Computed values

Crystal; Space group; System; Functional; Remark; Result; measured
Ba16SbP7O24N8; Cm; -; r²SCANh; -; calculated band gap 4.2 eV; -
Fe3NiAs4 (iron nickel arsenide); Pm; (10-1) surface plane; RPBE; -; "adsorption energy of O by RPBE 0.38 eV; adsorption energy of CO by RPBE -1.18 eV; adsorption energy of O less that of CO by RPBE 1.56 eV"; -
B20 MnSi; P213; -; r2SCAN; -; volume 12 Å³ per atom; volume 11.82 Å³/atom (diffraction)
Nb2CP; P63/mmc; (10-10) surface; PBEsol; -; surface energy 2.1 J/m²; -
NaNi5As3 (sodium nickel arsenide); Cmcm; -; r2SCAN; -; "density 6.93 g/cm³; energy above competing phases -14 meV/atom; cohesive energy 4.02 eV/atom; states at Fermi level 0.48 per eV per atom"; -
intermetallic Tb3Pt4Ga4; Immm; -; r2SCAN; -; volume 19 Å³ per atom; -
sodium hydrogen cyanamide; Pbcm; -; HSE06; -; calculated least direct gap 5.56 eV; -
CrVSe3 (chromium vanadium selenide); P2_1/m; -; r²SCAN+rVV10; -; energy of formation -0.9 eV per atom; -
YHf3; Pm-3m; -; r2SCAN; -; volume 24 Å³ per atom; -
Ba3Nd4O9 (barium neodymium oxide); Cc; -; DD-RSH-CAM; 4f levels left out; calculated excess of the least direct gap over the band gap by DD-RSH-CAM 0.06 eV; -
intermetallic PaZrCo (115); Fddd; no spin; r2SCAN; -; work function 3.7 eV; -
Bi2InS4I; C2/m; -; r²SCAN+rVV10; -; "shear modulus 21 GPa; Young's modulus 51 GPa"; -
YRh3; P63/mmc; (10-12) surface; r²SCAN+rVV10; -; surface energy 2.3 J/m²; -
tetragonal strontium nickel molybdate; -; -; r²SCAN+U+rVV10; or more; hole mass in the heaviest direction 50 mₑ; -
Ba3Ga2O6 (barium gallium oxide); P2_1/c; -; HSE06; -; calculated least direct gap 4.83 eV; -
Ta5Te2; I4/mmm; no spin; r²SCAN+rVV10; -; volume 21 Å³ per atom; -
Sc4BiS2; Pnma; -; LDA; -; net moment 0.0 μB per atom; -
Li3LaAs2 (lithium lanthanum arsenide); P-3m1; -; mBJ; -; calculated band gap in mBJ 1.07 eV; -
chalcopyrite silver gallium telluride; -; -; a search for surface states (r²SCAN+rVV10); may differ on a face or cut of like energy; "calculated reach of empty surface states into the gap 0.00 eV; calculated reach of filled surface states into the gap 0.00 eV; calculated part of the gap that surface states fill 0.00 eV"; -
Zr6Sb2N (101); C2/m; -; r2SCAN; -; surface energy 1.7 J/m²; -
ScVC2 (scandium vanadium carbide); R-3m; -; r2SCAN; -; volume 10 Å³ per atom; -
Hg3BeSe4 (mercury beryllium selenide); I-42m; (001) surface plane; band alignment in G0W0 (on r²SCAN's bands); -; "ionisation energy by G0W0 at the most stable face 6.03 eV; electron affinity by G0W0 5.28 eV"; -
BiSc3Te2 (bismuth scandium telluride); R-3m; (01-12) surface plane; r2SCAN; on (01−12), with the saddle 0.07 eV below the gas; barrier to splitting gaseous H2 in r2SCAN 0 eV; -
FeNiSi; Pnma; -; r2SCAN; -; energy of formation -0.4 eV per atom; -